First-principles data

tetragonal InB₂AsSb₂ [I-4m2]; PET-MAD-S 1.6 (machine-learned potential) (remark: without LO-TO splitting); highest zone-center phonon frequency: 646 cm-1
hexagonal Zr₄InAlN₂ [P-6m2], +1% biaxial strain in the (0001) plane; PET-OMAD-S (machine-learned potential); energy relative to the unstrained cell: 2.553 meV/atom; mean in-plane stress, positive in tension: 2.392 GPa
monoclinic Cd₃HgZn₂Te₆ [Cm]; LAK (remark: doubtful: it includes the strain energy of another functional's geometry); formation energy: -0.48 eV/atom
Ni2Si [P-62m], at 5 GPa; CHGNet 0.3.0 (machine-learned potential); volume: 10.7 Å³/atom; vs measured: Ni2Si (P63/mmc) at ambient pressure: volume 10.22 Å³/atom (diffraction)
triclinic Li₂BiPF₁₂ [P-1]; DFT (PBEsol); lowest optical phonon at the zone centre (negative if imaginary): 68.54 cm⁻¹
orthorhombic ordered Hf₀.₅Ti₀.₅Ga₂ [Pmmm]; PET-OMat-S (machine-learned potential) (remark: without LO-TO splitting); highest zone-center phonon frequency: 254 cm-1
cubic InPt [Pm-3m], on the lattice of InRh; DFT (PBE); theoretical band gap: 0.00 eV
trigonal CoNiAs₂ [P-3m1], -2.4% uniaxial strain along [11-20]; DFT (PBE) (remark: without LO-TO splitting); highest zone-center phonon frequency: 281 cm-1
orthorhombic gallium orthoniobate [Cmmm]; DFT (PBE) (remark: doubtful: it includes the strain energy of another functional's geometry); formation energy: -2.24 eV/atom
monoclinic Sc₂In₂GaN₅ [Cm]; r2SCAN meta-GGA; volume: 11.5 Å³/atom
hexagonal Mn₄HgGaO₇ [P6₃/mmc]; PBE+U; net magnetic moment: 1.46 μB/atom
trigonal HfTa₂C₃ [P-3m1], -3.6% biaxial strain in the (0001) plane; DFT (PBE); density of states within about 0.2 eV of the Fermi level: 0.283 states/eV per atom; energy relative to the unstrained cell: 61.39 meV/atom; mean in-plane stress, positive in tension: -23.77 GPa